Simulation summary

## Ca2Zn3Al (Fmmm)
r2SCAN meta-GGA results
d$_{NN}$(Zn–Zn): 2.59 Å
minimum zinc–aluminum bond distance d$_{min}$: 2.60 Å
minimum calcium–zinc bond distance d$_{min}$: 3.17 Å

## CaSn2S4 (Pnma), 119Sn Mössbauer spectrum
r2SCAN+rVV10 results
⟨δ⟩ relative to CaSnO$_3$ or SnO$_2$: 2.69 mm/s

## PdPtSi2 (P21/m)
r2SCAN meta-GGA results
zz component of the Pd electric-field-gradient tensor in its principal axis system: 2.84 ×10²¹ V/m²
(V$_{xx}$ − V$_{yy}$)/V$_{zz}$ at the Pd site: 0.21
Pd quadrupolar coupling constant C$_Q$ (absolute value): 45.3 MHz
max. NQR freq. (Pd): 13.5 MHz

## Th$_6$TcPb$_2$ (P-62m)
r2SCAN meta-GGA results
atomic volume: 30 Å³/atom

## monoclinic Mg₄ScLa (Cm, monoclinic)
r2SCAN meta-GGA results
density of states at the Fermi level: 0.67 per eV per atom

## BaCaSb4 (Pm)
r2SCAN+rVV10 results
mean net atomic charge of Ba from Bader analysis: 1.25 e
mean net atomic charge of Ca from Bader analysis: 1.41 e
mean net atomic charge of Sb from Bader analysis: -0.66 e

## TiCoPtGa (F-43m)
r2SCAN meta-GGA results
site-averaged Co spin moment (incl. induced contributions): 1.99 μ_B

## Eu2Pt3Si5 (Ibam)
r2SCAN meta-GGA results
CIELAB lightness L*: 72
colour parameter a*: 3
CIELAB b* (+ yellow, − blue): 1
CIE 1976 a,b chroma: 3

## hexagonal AuY₄N₃ (P6₃/mmc, hexagonal)
r2SCAN meta-GGA results
total spin magnetic moment with spin-orbit coupling: 1.07 μB per formula unit

## LiGe$_2$N$_3$ (Cmc2$_1$)
HSE06 hybrid DFT results
theoretical minimum direct energy gap: 4.38 eV
theoretical SOC-corrected band gap: 4.38 eV
experimental value: band gap 4.16 eV, optical gap 3.9 eV (at room temperature, by diffuse reflectance, on a powder)

## In$_4$SnTe$_3$ (I4/mcm)
r2SCAN+rVV10 results
ε$_2$^inter(3 eV): 22
ε$_2$^inter(5 eV): 5.0

## Rh$_4$Ir$_5$ (Immm)
r2SCAN meta-GGA results
DOS(E$_F$) (with SOC): 0.94 per eV per atom
cohesion energy calculated with SO coupling: 5.92 eV/atom

## YZnPO (P4/nmm)
r2SCAN meta-GGA results
number of 2p electrons per oxygen atom in filled states: 4.9
centre of gravity of the occupied O 2p states with respect to the top of the valence band: -4.01 eV

## Cs$_2$Mg(SeO$_4$)$_2$·6H$_2$O (P2$_1$/c)
r2SCAN meta-GGA results
conduction-band density-of-states effective mass: 0.62 m_0
N$_c$ at 300 K: 1.2e+19 cm^-3
gap to the next-higher conduction band: 0.49 eV
effective mass (holes): 34 m_0
valence band DOS mass: 19 m_0
effective density of states for holes at T = 300 K: 2e+21 cm^-3

## Ca3(PO4)2 (Amm2)
r2SCAN meta-GGA results
density ρ: 2.94 g/cm^3
experimental value: Ca3(PO4)2 (phase not stated): density 3.14 g/cm³ (given as specific gravity)

## Ba3NbF10 (Cmcm)
r2SCAN meta-GGA results
shear modulus G: 28.2 GPa
Young's modulus of elasticity: 74.2 GPa
Poisson ratio: 0.32
density ρ: 5.26 g/cm^3
bulk modulus −V(∂P/∂V): 67.2 GPa
universal anisotropy factor A$_U$: 0.07

## BaAgGa (C2/m)
r2SCAN meta-GGA results
number of 5p electrons per barium atom in filled states: 6.0
DOS-weighted average of E − E$_F$ over occupied Ba 5p states: -14.06 eV
number of 4d electrons per silver atom in filled states: 9.8
DOS-weighted average of E − E$_F$ over occupied Ag 4d states: -4.91 eV
number of 4s electrons per gallium atom in filled states: 1.5
DOS-weighted average of E − E$_F$ over occupied Ga 4s states: -6.06 eV

## Ba2InSbSe5 (Cmc21)
HSE06 hybrid DFT results
theoretical band gap E$_g$: 1.5 eV
experimental value: band gap 1.92 eV (powder)

## NaOsO$_2$F$_2$ (P2$_1$/c)
r2SCAN meta-GGA results
energy above the hull (EAH): 0.0 meV/atom
cohesive energy per atom: 4.74 eV/atom
density ρ: 6.26 g/cm^3
spin-orbit-corrected formation energy per atom: -1.969 eV/atom

## Zr$_2$Pd$_2$Cu (P4/mbm)
r2SCAN meta-GGA results
minimum zirconium–palladium bond distance d$_{min}$: 2.63 Å
minimum palladium–copper bond distance d$_{min}$: 2.84 Å

## Y$_3$AsSe$_6$ (Cmc2$_1$)
r2SCAN+rVV10 results
splitting of the top two valence bands: 0.00 eV

## C$_{12}$H$_{14}$Cl$_4$N$_2$O$_2$U (P-1)
r2SCAN+rVV10 results
atomic volume: 12 Å³/atom
experimental value: volume 12.52 Å³/atom (298 K, diffraction)

## Rb2UPuSe6 (Fm-3m)
r2SCAN+rVV10 results
magnetization M: 0.4 Bohr magnetons per atom

## CsRbSn2As2 (P3m1)
r2SCAN+rVV10 results
conduction-band density-of-states effective mass: 0.13 m_0
N$_c$ at 300 K: 1.2e+18 cm^-3
gap to the next-higher conduction band: 0.50 eV
effective mass (holes): 0.37 m_0
valence band DOS mass: 0.98 m_0
effective density of states for holes at T = 300 K: 2.4e+19 cm^-3

## Cu2TiV3(PO4)6 (P1)
HSE06 hybrid DFT results
theoretical band gap E$_g$: 0.5 eV

## NaYb(CO$_3$)F$_2$ (Pnma)
r2SCAN shifted to the HSE06 gap results
refractive index at 589 nm for light polarized along a: 1.69
index of refraction for b-polarized light (589 nm): 1.47
refractive index along the c axis at 589 nm: 1.56

## Mo(S$_2$O$_5$)(SO$_4$) (Cc)
r2SCAN+U shifted to the HSE06 gap results
n$_∞$: 1.85
high-frequency relative permittivity: 3.41
refractive index at 589 nm: 1.94
long-wavelength birefringence: 0.171
Δn at 589 nm: 0.249
threshold energy for direct absorption of 1 per micrometer: 2.56 eV

## RuN2 (Pnnm)
r2SCAN meta-GGA results
shear modulus G: 180 GPa
Young's modulus of elasticity: 453 GPa
Poisson ratio: 0.26
density ρ: 7.96 g/cm^3
bulk modulus −V(∂P/∂V): 305 GPa
universal anisotropy factor A$_U$: 1.2
experimental value: bulk modulus 330 GPa (equation of state)

## Cd4B6O13 (I-43m)
r2SCAN meta-GGA results
minimum boron–oxygen bond distance d$_{min}$: 1.48 Å
minimum cadmium–oxygen bond distance d$_{min}$: 2.14 Å

## tetragonal lithium manganese dioxide (I4$_1$/amd)
r2SCAN+U results
effective mass of electrons in the (001) plane: 2.0 m_0
c-axis electron effective mass: 10 m_0

## Rb$_2$CdPuO$_6$ (Fm-3m)
r2SCAN meta-GGA results
mean atoms-in-molecules (AIM) basin volume for Rb: 21.9 Å^3
mean atoms-in-molecules (AIM) basin volume for Cd: 14.1 Å^3
mean atoms-in-molecules (AIM) basin volume for Pu: 12.5 Å^3
mean atoms-in-molecules (AIM) basin volume for O: 14.0 Å^3

## Na4Au2BiSb (Amm2)
HSE06 hybrid DFT results
theoretical minimum direct energy gap: 0.70 eV
theoretical SOC-corrected band gap: 0.44 eV
theoretical smallest direct gap including spin–orbit coupling (SOC): 0.47 eV